Simulation summary

Stillinger-Weber (force field) gives SSeZn2 (R3m, no. 160) a cell volume per atom of 21.4 A^3/atom.

DFT-PBE gives HgSeTeZn (R3m, no. 160) a cell volume per atom of 30.1 A^3/atom.

MACE-MPA-0 (machine-learned potential) predicts that L12 Fe3Ga has a cell volume per atom of 12.3 A^3/atom. As measured, it has a volume of 12.45 Å³/atom (diffraction).

ADP (force field) gives α-Zr (P63/mmc) a cell volume per atom of 23.1 A^3/atom. When Zr (P63/mmc) is measured, the volume is 23.28 Å³/atom (diffraction).

PET-OMat-S (machine-learned potential) gives Hg4SeTe4Zn (R3m, no. 160) a cell volume per atom of 34.2 A^3/atom.

PBE+D3(BJ) gives P2SbSnSr2 (P4mm, no. 99) a cell volume per atom of 28.3 A^3/atom.

MACE-MPA-0 (machine-learned potential) predicts that Hf4TaVNb2N8 (Fmm2) has a cell volume per atom of 11.0 A^3/atom.

DFT-PBEsol predicts that C6GaIn3N12 (R3, no. 146) has a cell volume per atom of 13.4 A^3/atom.

MACE-MPA-0 (machine-learned potential) gives AlInO3 (R3c, no. 161) a cell volume per atom of 10.6 A^3/atom.

PBE+D3(BJ) predicts that HfSe4Sn (P2/m, no. 10) has a cell volume per atom of 25.2 A^3/atom.

DFT-PBEsol gives rock-salt TiN (Fm-3m) a cell volume per atom of 9.3 A^3/atom. Measurements on it find a volume of 9.49 Å³/atom (diffraction).

vdW-DF-cx gives AgBr4Cu3 (P-43m, no. 215) a cell volume per atom of 24.4 A^3/atom.